Benchmark for rutile MgF2 (P42/mnm)

Debye temperature: calculated: HSE06 hybrid DFT 619.1 K; r2SCAN meta-GGA 624 K; GGA-PBEsol 604.9 K; r2SCAN, from the elastic constants 614 K; PBE0 618.6 K; GAM 601.6 K | lab: 535 K (tetragonal, single crystal); 626 K (single crystal, 173 K, from elastic constants); 602 K (rutile type, derived from elastic constants)
Static dielectric constant: calculated: r2SCAN meta-GGA 5.103; PBE+U 5.428; revPBE+D3 5.53; r2SCAN+D3(BJ) 5.056; HSE06 hybrid DFT 5.3; DFT-LDA 5.179; r2SCAN+D4 5.075; HSE06+D3 5.15; r2SCANh 5.05; PBE0 5.28; GGA-PBE 5.432; BLYP 5.68; GGA-PBEsol 5.426; HSEsol 5.14 | lab: 5 (bulk value); 5.1; 5.5; 5.289 (powder, 300 K, capacitance at 1 kHz)
C12: calculated: MS2 94.2 GPa; revPBE+D3 84.8 GPa; revTPSS 84.7 GPa; DFT-LDA 106 GPa; HSE06 hybrid DFT 87.76 GPa; vdW-DF3-opt2 89.7 GPa; r2SCAN meta-GGA 95.87 GPa; r2SCANh 97.8 GPa; revPBE 67 GPa; AM05 80.7 GPa; GGA-PBEsol 90.12 GPa; GGA-PBE 78.5 GPa; HSE06+D3 97.7 GPa; PBE0 87.83 GPa | lab: 88 GPa (single crystal); 89.5 GPa (sellaite, single crystal); 90 GPa (298 K, ultrasonic pulse superposition)
Highest zone-center phonon (calculated without LO-TO splitting): calculated: PET-OMAD-S (machine-learned potential) 500.2 cm⁻¹; r2SCAN+D4 522 cm⁻¹; HSE06 hybrid DFT 511 cm⁻¹; GGA-PBEsol 507 cm⁻¹; r2SCAN0 530 cm⁻¹; BLYP 484 cm⁻¹; PET-OMat, harmonic, on a structure that the potential relaxed and DFT didn't 491 cm⁻¹; HSEsol 520 cm⁻¹; HSE06+D3 528 cm⁻¹; r2SCAN meta-GGA 517.5 cm⁻¹; optB86b-vdW 503 cm⁻¹; PBE0 511 cm⁻¹; GGA-PBE 493.5 cm⁻¹; DFT-LDA 525 cm⁻¹ | lab: 515 cm⁻¹ (polarized Raman scattering at room temperature); 511.2 cm⁻¹ (rutile, single crystal, 300 K, Raman spectroscopy)
C13: calculated: LAK 69.8 GPa; r2SCAN+D4 66.3 GPa; DFT-LDA 72.3 GPa; GGA-PBEsol 63.86 GPa; GGA-PBE 57.5 GPa; revPBE 51.3 GPa; revPBE+D3 57 GPa; BLYP 55.6 GPa; PBE0 62.78 GPa; r2SCAN meta-GGA 65.3 GPa; r2SCAN+D3 66.9 GPa; vdW-DF2 58.1 GPa; vdW-DF3-opt2 60.7 GPa; HSE06 hybrid DFT 62.95 GPa | lab: 62 GPa (single crystal); 62.9 GPa (sellaite, single crystal); 61.5 GPa (tetragonal, single crystal, 298 K); 63.5 GPa (298 K, ultrasonic pulse superposition)
Shear modulus: calculated: PBE+D3 50.5 GPa; GGA-PBE 49 GPa; r2SCAN0 57.8 GPa; GAM 50.72 GPa; r2SCANh 55.8 GPa; SCAN 55.2 GPa; revPBE 46.9 GPa; vdW-DF2 50.6 GPa; HSE06 hybrid DFT 54.18 GPa; optB86b-vdW 51.1 GPa; DFT-LDA 53.4 GPa; PBE0 54.09 GPa; GGA-PBEsol 50.64 GPa; r2SCAN meta-GGA 55 GPa | lab: 53.9 GPa; 54.5 GPa (polycrystal)
C66: calculated: BLYP 83.8 GPa; vdW-DF2 89.7 GPa; LAK 107 GPa; r2SCAN meta-GGA 102 GPa; PBE0 95.6 GPa; BEEF-vdW 85 GPa; revPBE+D3 92.7 GPa; GGA-PBE 85.8 GPa; AM05 89.1 GPa; vdW-DF-cx 91.6 GPa; HSE06+D3 104 GPa; GGA-PBEsol 94 GPa; DFT-LDA 107 GPa; HSE06 hybrid DFT 95.3 GPa | lab: 97.8 GPa (single crystal, 298 K, ultrasonic pulse); 96 GPa (single crystal); 95.5 GPa (tetragonal, single crystal, 298 K)
Density: calculated: PBE0 3.15 g/cm³; r2SCAN0 3.24 g/cm³; HSE06 hybrid DFT 3.145 g/cm³; SCAN 3.24 g/cm³; GGA-PBEsol 3.165 g/cm³; GGA-PBE 3.057 g/cm³; r2SCAN+U 3.18 g/cm³; r2SCAN meta-GGA 3.18 g/cm³; PBE+D3(BJ) 3.093 g/cm³; r2SCAN+rVV10 3.21 g/cm³ | lab: 3.14 g/cm³ (sellaite); 3.18 g/cm³ (Irtran 1); 3.17 g/cm³ (sellaite)
Transverse speed of sound: calculated: GAM 4.07 km/s; r2SCAN, from the elastic constants 4.16 km/s; PBE0 4.147 km/s; r2SCAN meta-GGA 4.16 km/s; HSE06 hybrid DFT 4.151 km/s; GGA-PBEsol 4.041 km/s | lab: 4.164 km/s (rutile, polycrystal, 298 K, ultrasonic pulse); 4.14 km/s (rutile, polycrystal)
Electronic dielectric constant: calculated: HSEsol 1.94; B3LYP 1.91; BLYP 1.99; r2SCAN meta-GGA 1.95; r2SCAN with independent particles and G0W0's gap, on the r2SCAN structure 1.77; PBEsol+D3(BJ)-ATM 2.043; GGA-PBEsol 2.031; HSE06 hybrid DFT 1.92; HSE06, on the structure from r2SCAN+rVV10 1.92; GGA-PBE 1.971; PBE0 1.91; r2SCAN+D3(BJ)-ATM 1.952; r2SCAN0 1.89; DFT-LDA 2.054 | lab: 1.9 (rutile); 1.91 (rutile)